DFT results

C9H5F3MoO3 [No. 1], pressure: 8 GPa by r2SCAN+D3(BJ)-ATM => volume per atom 9.1 Å³/atom [lab value: C9H5F3MoO3 (P1) at ambient pressure: volume 12.06 Å³/atom (123 K, diffraction)]
HfCuSi [No. 194] by OFR2 => volume per atom 15.0 Å³/atom
Ta4Au [Fmmm], -0.8% biaxial strain in the (001) plane by MACE-MPA-0 (machine-learned potential) => volume per atom 18.0 Å³/atom
NiPd5Si3 [No. 119], ε_[100] = -1.5%, uniaxial by r2SCAN+rVV10 => volume per atom 14.7 Å³/atom
LuNbSe4 [No. 15] by PET-OMat-S (machine-learned potential) => volume per atom 24.4 Å³/atom
MgBr2 [Fm-3m] by DFT-HSE06 => volume per atom 26.0 Å³/atom
Ga4Al3As7 [No. 146], pressure: 4 GPa by DFT-r2SCAN => volume per atom 21.7 Å³/atom
ordered CdSe0.5Te0.5 [No. 115] by DFT-r2SCAN => volume per atom 32.0 Å³/atom
InGa2BN4 [No. 160] by DFT-HSE06 => volume per atom 11.0 Å³/atom
FeIr3 [Pm-3m] by HISS (remark: not the ground state; doubtful) => volume per atom 13.0 Å³/atom
Hg3SSe2 [No. 156], ε_[0001] = -2%, uniaxial by Stillinger-Weber (force field) => volume per atom 26.9 Å³/atom
LaPd4Al3 [No. 12], biaxial ε∥ = -1%, (0001) plane by DFT-PBEsol (remark: doubtful: it relaxed to a cell whose proportions differ from the given one's by over 8%) => volume per atom 17.1 Å³/atom
HfSn2SSe5 [No. 156], ε_[1-100] = +1.5%, uniaxial by rev-vdW-DF2 => volume per atom 25.6 Å³/atom
Cs2PtSb2 [No. 63] by DFT-PBEsol => volume per atom 38.0 Å³/atom
beta-NaFeO2-type ZnGeN2, ε_[001] = +1%, uniaxial by PET-MAD-S 1.6 (machine-learned potential) => volume per atom 11.4 Å³/atom [lab value: unstrained ZnGeN2 (Pna21): volume 11.40 Å³/atom (diffraction)]
ordered Zr0.5Hf0.5SeTe [No. 10], ε_[100] = +1.5%, uniaxial by rev-vdW-DF2 => volume per atom 28.8 Å³/atom
Mg2ZrCu [No. 139] by EAM (force field) => volume per atom 18.9 Å³/atom
HfGeO4 [Cmmm], -3.6% biaxial strain in the (100) plane by DFT-r2SCAN => volume per atom 10.3 Å³/atom [lab value: unstrained HfGeO4 (I41/a): volume 10.34 Å³/atom (diffraction)]
NiC2N2SeS [Cm], spins parallel by r2SCAN+rVV10 => volume per atom 16.4 Å³/atom
Mn2CoInN [No. 123], biaxial ε∥ = +2%, (001) plane by DFT-PBEsol => volume per atom 11.5 Å³/atom
Ru7Pt [No. 42], ε_[010] = -2%, uniaxial by DFT-PBEsol => volume per atom 13.4 Å³/atom
Ta4AuC2As [P-6m2], +1.6% biaxial strain in the (0001) plane by TM => volume per atom 14.6 Å³/atom
C2Cl4N3P [No. 63], biaxial ε∥ = +0.75%, (010) plane by PET-OMat-S+D3(BJ) (machine-learned potential) => volume per atom 19.8 Å³/atom
Au2In2Sb [No. 156] by PET-OMAD-S (machine-learned potential) => volume per atom 23.7 Å³/atom
V4O9 [No. 62] by DFT-PBEsol => volume per atom 11.2 Å³/atom [lab value: volume 11.76 Å³/atom (diffraction)]
Cs2CoSeSF [No. 8], ε_[11-20] = -1%, uniaxial by DFT-r2SCAN => volume per atom 23.1 Å³/atom
2H-NbS2 [No. 194], relaxed from the trigonal prismatic 2H phase by GFN1-xTB (tight binding) (remark: doubtful: it relaxed to a cell whose proportions differ from the given one's by over 8%) => volume per atom 16.3 Å³/atom
RuIrCo [No. 156], pressure: 4 GPa by LAK (remark: doubtful) => volume per atom 13.4 Å³/atom
TaTiNb5Pd [No. 71], ε_[100] = -2.4%, uniaxial by PET-MAD-S 1.6 (machine-learned potential) => volume per atom 17.4 Å³/atom
Ba3In2O6 [No. 139] by DFT-r2SCAN => volume per atom 17.4 Å³/atom [lab value: volume 17.33 Å³/atom (diffraction)]
C4H10N2O4 [No. 56], biaxial ε∥ = +2%, (010) plane by rVV10 => volume per atom 8.7 Å³/atom [lab value: unstrained C4H10N2O4 (Pccn): volume 8.60 Å³/atom (293 K, diffraction)]
ordered In0.8Ga0.2P0.8Sb0.2 [No. 44] by MACE-MPA-0 (machine-learned potential) => volume per atom 27.2 Å³/atom